Computed values

| formula | space group | case | measured | functional | remark | result |
|---|---|---|---|---|---|---|
| low cristobalite (SiO₂) | - | (001) slab, 10.6-Å-thick slab | SiO2 (amorphous): ionisation energy = 9.4 eV | DFT-r2SCAN | - | ionization potential 8.5 eV |
| CuSrOS | Pm | Se at the S position (Se_S) (next to 1 Cu), 1 out of 8 | - | AM05 | doubtful: it includes the strain energy of another functional's geometry | ΔE_sub 0.3 eV |
| Cd₂MgPAs | P3m1 | neutral Mg-site vacancy (V_Mg), 30-atom host supercell, chemical potentials taken from the elemental phases | - | DFT-PBEsol | - | energy of formation 2.1 eV |
| Cr3Si | Pm-3n | - | - | DFT (LDA) | - | DOS within ~0.4 eV of E_F 0.691 states/eV per atom |
| Ba₄Se₃S₅ | P1 | - | - | WC | - | E_form -1.6 eV atom⁻¹ |
| MoSeTe | P3̄m1 | - | - | DFT-HSE06 | - | calculated widest gap in the density of states around E_F 0.903 eV; calculated energy of the lowest unoccupied state relative to the highest occupied state 0.903 eV |
| VCoCu | I4mm | (100) surface, 7.5 Å film | - | DFT-PBE | - | DOS within ~0.2 eV of E_F 1.060 states/eV per atom; spin polarisation near the Fermi level -8.26 %; largest on-site spin moment 1.226 Bohr magnetons |
| ZnCdSSe | R3m | neutral S-site vacancy (V_S), supercell of 28 atoms | Cd0.5Zn0.5S0.5Se0.5 (wurtzite, P63mc): band gap = 2.45 eV (film, 300 K, optical transmission) | AM05 | - | calculated widest gap in the density of states around E_F 1.905 eV; calculated energy of the lowest unoccupied state relative to the highest occupied state 1.905 eV |
| MgGeO₃ | - | (100) thin film, thickness t ≈ 11 Å (ordered-cell indices), Se substitution at the outermost O sites | - | DFT-PBEsol | - | work function Φ 4.4 eV |
| InGaO₃ | R3c | - | - | DFT-PBE | - | length of lattice vector a 5.324 Å; length of lattice vector c 14.02 Å |
| ScGaYAlN4 | Pm | - | - | PET-OMat-S (machine-learned potential) | - | bulk elastic modulus 140 GPa |
| ZnCd₂MgS₄ (112̄0) surface | P3m1 | 4.0-Å-thick slab | - | DFT-PBEsol | - | ionization potential 6.3 eV |
| Mg₂SrCO | - | (112̄0) thin film, thickness t ≈ 8 Å (ordered-cell indices), Ca substitution at the outermost Sr sites | - | DFT-HSE06 | doubtful: the step to a band edge, which was taken from another method's bands, may not hold here | calculated smallest direct gap 0.174 eV |
| Sn₂ZrS₆ | - | neutral Sn-site vacancy (V_Sn) in a sheet, supercell of 27 atoms | - | DFT-PBE | doubtful | ionization potential 6.2 eV |
| Pt₂Zr₂GeSi (112̄0) surface | R3m | 8.7-Å-thick slab | - | DFT-PBEsol | - | ionization potential 3.6 eV |
| CdSb (010) surface | Pbca | 12.4-Å-thick slab | - | DFT-PBEsol | - | calculated smallest direct gap 0.613 eV |
| GeSiC (112̄0) surface | P3m1 | 8.3-Å-thick slab | - | DFT-PBEsol | - | specific surface energy 1.1 J m-2 |
| Zr₃TiHfN₅ | Imm2 | - | - | DFT-r2SCAN | doubtful: it includes the strain energy of another functional's geometry | E_form -2.0 eV atom⁻¹ |
| Ni₂YB₂C (100) surface | I4/mmm | 7.1-Å-thick slab | - | PET-OMat-S (machine-learned potential) | - | specific surface energy 2.0 J m-2 |
| HfSi₄C₅ | I4̄ | B at the C position (B_C) (next to 4 Si), 1 out of 20 | - | DFT-r2SCAN | - | length of lattice vector a 7.091 Å; length of lattice vector c 4.555 Å; ⟨d_NN⟩ (dopant site, 4-fold coordination) 2.019 Å; relative change in mean atomic volume 1.134 % |
| CdMgSTe (112̄0) surface | R3m | 4.3-Å-thick slab | - | DFT-HSE06 | - | ionization potential 6.6 eV |
| AuCuSn2 | P-3m1 | - | - | PET-MAD-S 1.6 (machine-learned potential) | - | single-crystal elastic constant C44 31.16 GPa |
| Al₂AgCo | P4mm | - | - | MACE-MPA-0 (machine-learned potential) | - | cell volume per atom 14 A^3/atom |
| BiSbS₃ | R3m | isolated sheet, 2L | - | HSE06@PBE | - | calculated smallest direct gap 1.075 eV |